Computed values

Calculations on Cr2As (P4/nmm) with r2SCAN meta-GGA (remark: doubtful) yield an enthalpy of formation of 0.02 eV atom⁻¹.
Calculations on HfTiGe (#139) with DFT (PBEsol) (remark: without LO-TO splitting) yield a top zone-centre optical mode of 322 cm^-1.
Calculations on substitutional platinum on the iridium site (Pt<sub>Ir</sub>) in Y<sub>2</sub>IrRh (#225) (1/8 substitution) with optPBE-vdW (remark: doubtful: it includes the strain energy of another functional's geometry) yield an energy of substitution of -0.70 eV.
With HSE12s, we obtain for CdHg<sub>4</sub>SSe<sub>4</sub>(0 1 0) surface (#44) (film thickness 6.5 Å) a theoretical electronic band gap of 1.39 eV.
With DFT (PBEsol), we obtain for PdNi<sub>3</sub>(0 1 0) surface (#12) (film thickness 7.7 Å) an electron work function of 4.67 eV.
With DFT (PBEsol), we obtain for a neutral Pd vacancy (site 2 of 5) in ScVPd14 (P4/mmm) (32-atom cell, from the pure elements) an E<sub>form</sub> of 1.18 eV.
With optB86b-vdW, we obtain for substitutional lutetium on the lanthanum site (Lu<sub>La</sub>) (15-fold site) in La<sub>3</sub>Cu (#62) (1/24 substitution) a DOS near E<sub>F</sub> (about ±0.4 eV) of 1.339 states/eV per atom.
With HSE12s, we obtain for substitutional tellurium on the selenium site (Te<sub>Se</sub>) in chalcopyrite silver aluminum diselenide (1/16 substitution) a theoretical largest eigenvalue gap in the neighborhood of the Fermi level of 2.360 eV and a theoretical occupied-unoccupied gap of 2.360 eV. Experimentally, undoped AgAlSe2 (I-42d) has a band gap of 2.5 eV.